We ran PBEsol on TaMnIrAl [F-43m] (+1.5% uniaxial strain along [111]) and found that its theoretical energy gap is 0.00 eV. We ran PBEsol on tetragonal ordered Mg$_{0.5}$Cd$_{0.25}$Zn$_{0.25}$O [I$\bar{4}$2m] and found that its mean atomic volume is 12.8 Å3/atom. We ran optPBE-vdW on orthorhombic BaYCuS$_{3}$ [Cmcm] and found that its mean atomic volume is 23.4 Å3/atom. When hexagonal La$_{2}$O$_{3}$ is calculated with LDA, the mean atomic volume is 15.6 Å3/atom. In the lab, La2O3 (Ia-3) shows a volume of 18.62 Å³/atom (diffraction). When monoclinic ordered BeSiP$_{1.5}$Sb$_{0.5}$ [C2] is calculated with PBEsol, the CBM effective mass is 0.27 m_e. When hexagonal MgCuP [P6$_{3}$mc] is calculated with MS1, the ΔE$_{f}$ is -0.37 eV/atom. We ran r²SCAN+D3(BJ) on Rb2TeO2F4 [I4/m] and found that its ΔE$_{f}$ is -2.26 eV/atom. When tetragonal Cu$_{2}$HgSiSe$_{4}$ [I$\bar{4}$2m] is calculated with GAM, the largest normal-mode wavenumber at the simulation cell's Brillouin-zone center is 384.1 cm-1.